vdW-DF3-opt2 predicts that KSbSeS in P2_1/m, No. 11 has a net magnetic moment μ of 0.00 Bohr magnetons per atom.

DFT-r2SCAN gives the zirconium niobium tungsten nitride ZrNbWN5 in Pnma, No. 62 a mean atomic volume of 12.9 Å³/atom.

r2SCAN+rVV10 gives intermetallic ScNbMn4 in R3m, No. 160 a ΔEf of -0.04 eV per atom.

r2SCAN+rVV10 predicts that Mg2CrBi in P4/nmm has a site magnetic moment (max.) of 3.08 μ_B, a saturation magnetization of 0.00 T, an absolute DOS spin polarization at EF of 0.00 % and a lowest energy among non-FM spin configurations, referenced to FM of -618 meV per magnetic atom.

r2SCAN+U gives the calcium vanadium tungsten oxide Ca2VWO6 in P2_1/c, No. 14 a ρ of 5.91 g/cm^3 and a formation energy ΔEcp relative to the most competing phases of 4 meV atom⁻¹.

DFT-r2SCAN predicts that Co4Si3 in P21 (remark: the magnetic order is undecided) has a net magnetic moment μ of 0.30 Bohr magnetons per atom.

PET-OMat, harmonic, on a structure that the potential relaxed and DFT didn't gives CuSc2O3(TeO3) in P21/c a frequency of the softest zone-centre optic mode with a machine-learning interatomic potential (negative when imaginary) of 46 cm-1, a highest Γ-point phonon frequency without LO-TO splitting (machine-learning potential) of 693 cm-1, a lowest cell-doubling zone-boundary phonon frequency (MLIP, imaginary modes shown as negative) of 31 cm-1, a MLIP minimum phonon frequency ω_min (negative if imaginary, otherwise 0) of 0 cm-1, a MLIP maximum phonon frequency of 732 cm-1 and a first moment of the normalised phonon DOS from a machine-learned potential of 323 cm-1.

DFT-r2SCAN predicts that the aluminum boride AlB8 in P2_1/c, No. 14 has a net magnetic moment μ of 0.00 Bohr magnetons per atom.

DFT-r2SCAN predicts that intermetallic HfFe in Cmcm, No. 63 has a ΔEf of 0.01 eV per atom.

In experiments on SrGe2 (P-3m1), the volume is 25.11 Å³/atom (diffraction). DFT-r2SCAN predicts that strontium digermanide (SrGe2) in R-3m, No. 166 has a mean atomic volume of 26.6 Å³/atom.

r2SCAN+rVV10 gives the manganese cobalt phosphide Mn3CoP3 in C2/m, No. 12 a ΔEf of -0.59 eV per atom.

Measurements on Fe2TiO5 (pseudobrookite, Cmcm) find a formation enthalpy of -1753.5 kJ/mol (298 K). r2SCAN+U gives Fe2TiO5 in C2/m a ΔEf of -2.22 eV per atom.

r2SCAN+rVV10 gives the palladium gold molybdenum telluride Pd2Au2MoTe5 in P1, No. 1 a ρ of 9.57 g/cm^3, a formation energy ΔEcp relative to the most competing phases of 51 meV atom⁻¹, a cohesive energy of the solid of 3.72 eV per atom and a density of states at the Fermi level of 0.27 per eV per atom.

r2SCAN+rVV10 predicts that LaAgSb2O5 in P422, No. 89 has a net magnetic moment μ of 0.00 Bohr magnetons per atom.

r2SCAN+U predicts that Mg14ZnFeO16 in Pmmm has a site magnetic moment (max.) of 3.43 μ_B, a saturation magnetization of 0.00 T and a lowest energy among non-FM spin configurations, referenced to FM of -36 meV per magnetic atom.

r2SCAN+U gives the nickel indium oxide NiIn2O5 in R-3, No. 148 a mean atomic volume of 11.5 Å³/atom.

DFT-r2SCAN gives the manganese iron boride MnFe5B3 in Cmcm, No. 63 (remark: the magnetic order is undecided) an absolute DOS spin polarization at EF of 30 % and a lowest energy among non-FM spin configurations, referenced to FM of 3 meV per magnetic atom.

In experiments on CaMnO3 (Pnma), the formation enthalpy is -1238 kJ/mol (powder). DFT-r2SCAN gives calcium manganese oxide (CaMnO3) in Cmcm, No. 63 a ΔEf of -2.58 eV per atom.

r2SCAN+U predicts that the sodium copper osmium oxide NaCu3Os4O12 in Im-3, No. 204 has a calculated energy band gap of 0.00 eV.

In the lab, MgGeP2 (sphalerite, F-43m) shows a density of 2.92 g/cm³ (298 K, X-ray). DFT-r2SCAN predicts that magnesium germanium diphosphide (MgGeP2) in Pna2_1, No. 33 has a ρ of 2.98 g/cm^3, a formation energy ΔEcp relative to the most competing phases of 6 meV atom⁻¹ and a cohesive energy of the solid of 3.49 eV per atom.

DFT-r2SCAN gives the zinc indium aluminum nitride Zn3InAlN4 in P3m1, No. 156 a ρ of 6.28 g/cm^3, a formation energy ΔEcp relative to the most competing phases of 85 meV atom⁻¹ and a cohesive energy of the solid of 3.60 eV per atom.

DFT-r2SCAN gives Zr3FeCo2N in Fd-3m a B0 of 166 GPa.

DFT-r2SCAN gives the barium titanium oxide BaTiO in P4/nmm, No. 129 (remark: the magnetic order is undecided) a net magnetic moment μ of 0.55 Bohr magnetons per atom.

r2SCAN+rVV10 gives the uranium rhenium oxide UReO6 in R32, No. 155 a ρ of 7.66 g/cm^3, a formation energy ΔEcp relative to the most competing phases of 32 meV atom⁻¹, a cohesive energy of the solid of 6.36 eV per atom and a density of states at the Fermi level of 0.11 per eV per atom.

PBEsol+Gutzwiller predicts that the cobalt rhodium silicide CoRhSi in Cmcm, No. 63 (bands: pbesol) has a mass enhancement in the Gutzwiller approximation of 1.23, a Sommerfeld constant per mole of formula units from the Gutzwiller method of 8.0 mJ/(mol K²) and a Gutzwiller rms local moment √⟨m_z²⟩ at the most magnetic site of 1.44 μ_B.

r2SCAN+U gives MnNbO3 in P-1 a ρ of 5.53 g/cm^3 and a formation energy ΔEcp relative to the most competing phases of 43 meV atom⁻¹.

r2SCAN+rVV10 predicts that RuO3 in P21/c has a ρ of 5.59 g/cm^3, a formation energy ΔEcp relative to the most competing phases of 32 meV atom⁻¹, a cohesive energy of the solid of 4.73 eV per atom and a density of states at the Fermi level of 0.10 per eV per atom.

AFQMC on the volume (with the RPA's size correction and r2SCAN's curve) predicts that ZrSi2O6 in P-31m, No. 162 has an AFQMC equilibrium volume of 9.39 Å³/atom and an auxiliary-field QMC bulk modulus B of 267 GPa.

r2SCAN+rVV10 predicts that intermetallic Os2HfSn in Fm-3m, No. 225 has a B0 of 249 GPa.

DFT-PBEsol predicts that Cu6PdAl7Se14 in P-4m2 has a net magnetic moment μ of 0.00 Bohr magnetons per atom.

r2SCAN+U predicts that the copper iron rhodium oxide Cu5FeRh6O13 in Pmn2_1, No. 31 has a calculated energy band gap of 0.36 eV.

LDA against the same mixture relaxed again gives intermetallic CaCuBi in P6_3/mmc, No. 194 (compare: mixture) an energy above the competing phase assemblage in the local-density approximation of 49 meV atom⁻¹.